According to r2SCAN, Hg2Cd4S4TeSe in P1, no. 1 (+4.5% biaxial strain in (001), no Poisson relaxation) has a lowest zone-centre optic mode frequency (negative when imaginary) of 19.40 cm^-1.

According to SevenNet-l3i5 (machine-learned potential), Ag5Si in P-62m, no. 189 has a lowest zone-centre optic mode frequency (negative when imaginary) of 61.59 cm^-1.

According to HSE06, ZnBa2Te2F2 in P-4m2, no. 115 has a lowest zone-centre optic mode frequency (negative when imaginary) of 61.23 cm^-1.

According to PET-OMat-S (machine-learned potential), Sn2AgNi2Pd in Cmmm, no. 65 (+0.8% biaxial strain parallel to (100)) has a lowest zone-centre optic mode frequency (negative when imaginary) of 26.58 cm^-1.

According to r2SCAN, PbSn2Si in I-42d, no. 122 has a lowest zone-centre optic mode frequency (negative when imaginary) of 34.75 cm^-1.

At the PBEsol level, Cu5Mo in Cmmm, no. 65 (lattice parameters set to MoNi5 values) shows a lowest zone-centre optic mode frequency (negative when imaginary) of 162.3 cm^-1.

According to PBEsol, Bi2Ca2Ba in P-3m1, no. 164 has a lowest zone-centre optic mode frequency (negative when imaginary) of 53.82 cm^-1.

At the HSE06 level, Zn3MgS2Te2 in C2, no. 5 (uniaxial strain ε = +0.8% along [100]) shows a lowest zone-centre optic mode frequency (negative when imaginary) of 69.08 cm^-1.

According to r2SCAN, GeSn4C in Cm, no. 8 (at 3 GPa) has a lowest zone-centre optic mode frequency (negative when imaginary) of 30.84 cm^-1.

At the PBEsol level, Ni3Cr in Pm-3m, no. 221 (lattice parameters set to CrIr3 values) shows a lowest zone-centre optic mode frequency (negative when imaginary) of 141.6 cm^-1.

At the PBEsol level, Nb2PtAl3 in Cmmm (+2% biaxial strain in the (001) plane) shows a lowest zone-centre optic mode frequency (negative when imaginary) of 62.74 cm^-1.

At the PBEsol level, SnAlMo4C2 in P-6m2, no. 187 shows a lowest zone-centre optic mode frequency (negative when imaginary) of 58.64 cm^-1, a phonon-induced electrical resistivity parallel to the basal plane at room temperature of 28.59 μΩ·cm, a c-axis resistivity due to electron-phonon scattering at room temperature of 120.7 μΩ·cm, a λe-ph of 0.798 and a conduction-electron mean free path at room temperature of 2.599 nm.

At the HISS level, AuSn2 in R-3m (remark: doubtful) shows a lowest zone-centre optic mode frequency (negative when imaginary) of 102.2 cm^-1.

Experimentally, unstrained GeO2 (P42/mnm) has an electronic permittivity of 4.4 (along c). Experimentally, unstrained GeO2 (quartz, P3121) has a refractive index of 1.735. According to r2SCAN, alpha-PbO2-type GeO2 (+1.5% shear, axes [010] and [100]) has a lowest zone-centre optic mode frequency (negative when imaginary) of 198.8 cm^-1, an average ε∞ of 4.106 and a long-wavelength refractive index n∞ averaged over polarisation directions of 2.026.

According to BEEF-vdW, TiOsAl2 in F-43m has a lowest zone-centre optic mode frequency (negative when imaginary) of 174.5 cm^-1.

At the r2SCAN level, Al2Fe3Ge in P-3m1, no. 164 (remark: doubtful) shows a lowest zone-centre optic mode frequency (negative when imaginary) of -124.1 cm^-1.

At the PBEsol level, GaIn4As5 in Imm2, no. 44 shows a lowest zone-centre optic mode frequency (negative when imaginary) of 44.52 cm^-1.

At the Hartree-Fock level, Ag2BaS2 in I41/amd, no. 141 shows a lowest zone-centre optic mode frequency (negative when imaginary) of 30.43 cm^-1.

According to r2SCAN, ZnCdSeTe in I212121, no. 24 (at 4 GPa) has a lowest zone-centre optic mode frequency (negative when imaginary) of 37.46 cm^-1.

At the PBEsol level, CdZnPd10 in C2/m, no. 12 shows a lowest zone-centre optic mode frequency (negative when imaginary) of 92.71 cm^-1.

According to r2SCAN, Nb2La5O12 in C2/m, no. 12 has a lowest zone-centre optic mode frequency (negative when imaginary) of 86.18 cm^-1.

According to MACE-MPA-0 (machine-learned potential), Rb3KCl4F4 in Amm2, no. 38 (+3.6% shear, axes [001] and [100]) has a lowest zone-centre optic mode frequency (negative when imaginary) of 51.63 cm^-1.

At the PET-OMat-S (machine-learned potential) level, In2Zn5S8 in I-4m2, no. 119 shows a lowest zone-centre optic mode frequency (negative when imaginary) of 50.43 cm^-1, an orientation-averaged phonon thermal conductivity at room temperature of 8.404 W/mK, a basal-plane (⊥ c) lattice thermal conductivity at room temperature of 8.275 W/mK, a c-axis lattice thermal conductivity at room temperature of 8.663 W/mK and an average lattice thermal conductivity of the isotopically pure crystal at room temperature of 8.553 W/mK.

According to MACE-MPA-0 (machine-learned potential), Cu3O in P6322, no. 182 has a lowest zone-centre optic mode frequency (negative when imaginary) of 71.35 cm^-1.

At the LDA level, Ge2Se3 in R-3m, no. 166 shows a lowest zone-centre optic mode frequency (negative when imaginary) of 57.86 cm^-1.

According to r2SCAN, Ni2PtSi4 in R-3m, no. 166 (at 9 GPa) has a lowest zone-centre optic mode frequency (negative when imaginary) of 80.28 cm^-1.

According to PET-OMat-S (machine-learned potential), GaCuNi2 in I4/mmm, no. 139 has a lowest zone-centre optic mode frequency (negative when imaginary) of 180.7 cm^-1.

At the PBEsol level, ScGaAlN3 in P3m1 (-1% uniaxial strain along [1-100]) shows a lowest zone-centre optic mode frequency (negative when imaginary) of 129.8 cm^-1, an orientation-averaged phonon thermal conductivity at room temperature of 11.03 W/mK, a basal-plane (⊥ c) lattice thermal conductivity at room temperature of 12.36 W/mK, a c-axis lattice thermal conductivity at room temperature of 8.367 W/mK and an average lattice thermal conductivity of the isotopically pure crystal at room temperature of 11.07 W/mK.

At the PBEsol level, AlZr2C in P63/mmc, no. 194 (lattice parameters set to Nb2AlC values) shows a lowest zone-centre optic mode frequency (negative when imaginary) of 81.44 cm^-1.

At the PBEsol level, ZnPtSi4N4 in P42/mcm, no. 132 shows a lowest zone-centre optic mode frequency (negative when imaginary) of -28.37 cm^-1, an average ε∞ of 4.848 and a long-wavelength refractive index n∞ averaged over polarisation directions of 2.202.

According to PBEsol, Al7N2P4As in R3m has a lowest zone-centre optic mode frequency (negative when imaginary) of 48.33 cm^-1.

According to SevenNet-l3i5 (machine-learned potential), NbScCa2O6 in R-3, no. 148 has a lowest zone-centre optic mode frequency (negative when imaginary) of -101.1 cm^-1.